First-principles data

Within r2SCAN, CuNbO3 (P21/c) (-2% biaxial strain in the (001) plane) is found to have a strong optical absorption onset E_onset at 10 μm⁻¹ of 1.618 eV, a reflectance at 589 nm of 32.81 %, an index of refraction at 589 nm of 3.122, an extinction coefficient at 589 nm of 1.263, an index of refraction at 193 nm of 2.174 and an extinction coefficient at 193 nm of 1.366.
Within HSE03, CdAg3 (Pm-3m) is found to have a computed Eg of 0.0 eV.
C12H9NOS2 (P21/c) was studied in MGGAC, where its computed direct band gap equals 3.216 eV.
In2MnZnF6 (Fm-3m) (-3% uniaxial strain along [110], other dimensions held) was studied in PBEsol+DMFT, where its computed Eg equals 3.5 eV.
TaBa2O4 (I4/mmm) (uniaxial [001] strain of -1.6%) was studied in PBEsol, where its V/N equals 16 Å3/atom.
Within r2SCAN+D3(BJ), InAsS (C2/m) (using the InSbS cell parameters) is found to have a Hill shear modulus of 8.68 GPa, a VRH-averaged elastic modulus E of 19.85 GPa and an isotropic Poisson ratio (VRH) of 0.143.
Within HSE06@PBE, orthorhombic BeSiN2 (Pna21) (ε = -2.4% along [010], all other strain components zero) is found to have a computed direct band gap of 6.626 eV.
Within r2SCAN, CoRh8 (I4/mmm) (at p = 4 GPa) (remark: doubtful: two programs disagree under PBEsol) is found to have a magnetization M of 0.3 μB per atom.
Within SevenNet-l3i5 (machine-learned potential), IrTa9 (C2/m) (uniaxial [010] strain of -2%) is found to have an E(ε) − E(0) of 2.357 meV atom⁻¹ and a longitudinal stress in uniaxial tension (+) or compression (−) of -2.109 GPa.
Within PBEsol+DMFT, Cu2Ti2Co (P-3m1) is found to have a maximum long-time d-shell magnetic moment in the paramagnetic phase of 0.354 μ_B, a maximum equal-time d-shell moment of 1.658 μ_B and a quasiparticle mass enhancement factor m*/mb of 1.367.
SrRuO3 (Pnma) (+2.25% shear strain between [100] and [010]) was studied in r2SCAN, where its electronic density of states near the Fermi level (within about 0.4 eV) equals 0.835 states/eV per atom, its E(ε) − E(0) equals 1.190 meV atom⁻¹ and its σ_shear equals 1.382 GPa.
Cu4AgIr2Ru (R-3m) was studied in PBEsol, where its electronic density of states near the Fermi level (within about 0.2 eV) equals 1.183 states/eV per atom.
Within r2SCAN, Cr2GaNaO8 (C2/m) (+3.6% (100) biaxial strain, out-of-plane dimension fixed) is found to have an E(ε) − E(0) of 12.88 meV atom⁻¹ and an average of the two in-plane principal stresses (tension taken as positive) of 4.201 GPa.
Within PBEsol, MgMnNb6 (Pm-3) (using the Nb6MnAl cell parameters) is found to have a bulk elastic modulus of 189 GPa.
Within AM05, Al8Pt3NiRu4 (I4/mmm) is found to have an electronic density of states near the Fermi level (within about 0.4 eV) of 0.220 states/eV per atom.
Within PBEsol, La2CaO4 (Fd-3m) (using the CaY2O4 cell parameters) is found to have an elastic modulus C11 of 182.9 GPa, an elastic modulus C12 of 183.3 GPa and an elastic modulus C44 of 21.76 GPa.
Within r2SCAN, La3Ni2Sn7 (Cmmm) (-0.8% uniaxial strain along [010]) is found to have a V/N of 25 Å3/atom.
Within HSE06, GePtO4 (I41md) is found to have a computed direct band gap of 2.851 eV.
Within PET-OMAD-S (machine-learned potential), InBN2 (R3m) is found to have a lowest Γ-point phonon frequency excluding acoustic modes (imaginary reported as negative) of 192.8 cm-1.
TaScPb2O6 (Pmm2) (using the Pb2FeTaO6 cell parameters) was studied in r2SCAN, where its average nearest-neighbor distance equals 2.039 angstrom and its Sc-site bond length averaged over the 6 nearest neighbours equals 2.059 angstrom.
MnGaLi2Se4 (P2/m) (ferromagnetic configuration) was studied in LDA, where its electronic density of states near the Fermi level (within about 0.4 eV) equals 0.328 states/eV per atom, its spin polarisation in the vicinity of the Fermi level equals 13.83 % and its largest single-site spin moment (m_max) equals 3.544 μ_B.
Co (Fm-3m) (-3% uniaxial strain along [001], other dimensions held) was studied in PBEsol, where its electronic density of states near the Fermi level (within about 0.2 eV) equals 1.116 states/eV per atom, its Fermi velocity averaged over the Fermi surface equals 3.805 10⁵ m/s, its spin polarisation in the vicinity of the Fermi level equals -71.73 %, its largest single-site spin moment (m_max) equals 1.646 μ_B and its longitudinal stress in uniaxial tension (+) or compression (−) equals -9.909 GPa. As measured, Co (cubic close-packed (fcc), nanocrystalline, Fm-3m) has an ordered moment of 1.8 μB (film, 21.6 nm, for Co, 300 K, SQUID magnetometry).
ZrPd4Au4 (I4/mmm) was studied in r2SCAN, where its ΔEf equals -0.4 eV per atom.
Within PBEsol, Nb3Si2 (P4/mbm) ((100) in-plane biaxial strain of -0.8%) is found to have a V/N of 15 Å3/atom.